* Mg2In in P-62m, hexagonal: r2SCAN mean atomic volume 22.6 Å³ per atom
* Lu3InTe5 in P2_1/m, monoclinic: r²SCAN+rVV10 mean atomic volume 32.5 Å³ per atom
* Cs2F in P-3m1, trigonal: vdW-DF3-opt2 mean atomic volume 46.1 Å³ per atom
* CaRuSi in P4/nmm, tetragonal: PBE mean atomic volume 20.3 Å³ per atom
* Zr8Pd4H in P-42m, tetragonal, spin-unpolarized: r2SCAN mean atomic volume 18.7 Å³ per atom
* La2Sb in I4/mmm: PBE mean atomic volume 32.9 Å³ per atom; vs experimental value: volume = 32.32 Å³/atom (diffraction)
* VFeAs2 in P21/m: r2SCAN mean atomic volume 15.2 Å³ per atom
* AcPdGe in P-6m2, hexagonal: r2SCAN mean atomic volume 24.9 Å³ per atom
* Y2ScRu2 in I4/mmm, tetragonal: r2SCAN mean atomic volume 21.3 Å³ per atom
* Cd2SnF6 in P-31m, trigonal: r²SCAN+rVV10 mean atomic volume 15.7 Å³ per atom
* bismuth orthophosphate (BiPO4) in I4_1/amd, tetragonal: r2SCAN mean atomic volume 13.1 Å³ per atom; vs experimental value: BiPO4 (P21/m): volume = 13.44 Å³/atom (diffraction)
* Rb2Pd3Sb in R-3m: r2SCAN mean atomic volume 23.1 Å³ per atom
* α-PbO2-type magnesium dihydride: r2SCAN mean atomic volume 9.9 Å³ per atom; vs experimental value: MgH2 (P42/mnm): volume = 10.27 Å³/atom (diffraction)
* LaRhBi in Pnma: r2SCAN mean atomic volume 24.7 Å³ per atom
* LaNiGa2 in Cmcm, orthorhombic: PBEsol mean atomic volume 19.2 Å³ per atom
* PaIr2Si2 in I4/mmm: r2SCAN mean atomic volume 16.3 Å³ per atom
* Gd2Sb in I4/mmm: r²SCAN+rVV10 mean atomic volume 28.8 Å³ per atom
* lithium cesium tungstate (CsLiWO4) in I-4, tetragonal: r2SCAN mean atomic volume 20.6 Å³ per atom
* Mg15Os6Sb2H36 in Pm, monoclinic: r2SCAN mean atomic volume 9.9 Å³ per atom
* Ca6IrPt2 in P-62m, hexagonal: r2SCAN mean atomic volume 25.2 Å³ per atom
* LuPaAsTe2 in Cmcm, orthorhombic: r2SCAN mean atomic volume 29.1 Å³ per atom
* CeAl4C4 in I4/m, tetragonal: r2SCAN mean atomic volume 12.3 Å³ per atom
* CrMn2SnC in P4/mmm, tetragonal: r2SCAN mean atomic volume 13.7 Å³ per atom
* ScSbO3 in Pnma, orthorhombic: r2SCAN mean atomic volume 12.8 Å³ per atom
* ZrRhGe in Pnma: r2SCAN mean atomic volume 16.7 Å³ per atom
* LaAuAl4Ge2 in R-3m, rhombohedral: r2SCAN mean atomic volume 20.8 Å³ per atom
* B1 thorium(IV) carbide: r2SCAN mean atomic volume 19.3 Å³ per atom
* Li7O2I3 in I4/mmm, tetragonal: r²SCAN+D4 mean atomic volume 16.7 Å³ per atom
* LiLa2FeO6 in C2/m, monoclinic: r²SCAN+U mean atomic volume 11.3 Å³ per atom
* germanium disulphide (GeS2) in P4_2/nmc, tetragonal: r²SCAN+D4 mean atomic volume 22.4 Å³ per atom; vs experimental value: GeS2 (I-42d): volume = 22.88 Å³/atom (diffraction)
* LiMgHf2Sn2 in P-4m2, tetragonal: PBE mean atomic volume 21.1 Å³ per atom
* W4TcP5 in Cm, monoclinic: PBEsol mean atomic volume 14.1 Å³ per atom